Simulation summary

| formula | space group | system | method | remark | calculated smallest direct gap [eV] | expt. |
|---|---|---|---|---|---|---|
| rhombohedral HgPbTe2 | R3m, no. 160 | two-dimensional crystal, number of layers: 3 | HSE06@PBE | - | 0.786 | - |
| 4H-SiC | P63mc | (10-10) surface, 5.4 Å film, hydrogen-capped | HSE06@PBE | - | 4.209 | bulk SiC (cubic, F-43m): smallest direct gap = 6.0 eV (300 K) |
| ScInN2 | - | (110) film, about 9 Å thick ({100} on the underlying cubic axes) | vdW-DF2 | doubtful: the gap is so narrow that the bands may be crossed or inverted | 0.526 | - |
| AgLiS | Cmcm | - | PBE0@PBE | - | 3.536 | - |
| MgZnO2 | P3m1 | (11-20) surface, 9.8 Å film | GGA-PBE | - | 2.132 | MgZnO2 (alloy, P63mc): band gap = 4.5 eV (film) |
| alpha-cristobalite-like carbon dioxide | P4_12_12, no. 92 | (001)-oriented surface, 7.1 Å slab | WC | - | 5.264 | - |
| CsGaS2-mC16 | C2/c, no. 15 | (001)-oriented surface, 5.5 Å slab | r²SCAN | - | 3.418 | - |
| o-hafnium dioxide | Pca2_1, no. 29 | (100)-oriented surface, 5.2 Å slab | HSE06@PBE | - | 5.936 | bulk HfO2 (phase not stated): smallest direct gap = 5.9 eV |
| trigonal GaIn5N6 | P31m, no. 157 | (10-10)-oriented surface, 5.2 Å slab | HSE | - | 1.156 | - |
| wurtzite cadmium(II) sulfide | P6_3mc, no. 186 | (11-20)-oriented surface, 8.4 Å slab | HSE06@PBE | - | 2.688 | bulk CdS (P63mc): band gap = 2.4 eV (295 K) |
| rhombohedral SSeW | R3m, no. 160 | two-dimensional crystal, number of layers: 2 | PBE+D3(BJ) | - | 1.256 | SSeW (alloy, P63/mmc): optical gap = 1.77 eV (1 layer, micro-photoluminescence peak) |
| rhombohedral GeSeSnTe | R3m, no. 160 | - | HSE06@PBE | - | 0.264 | - |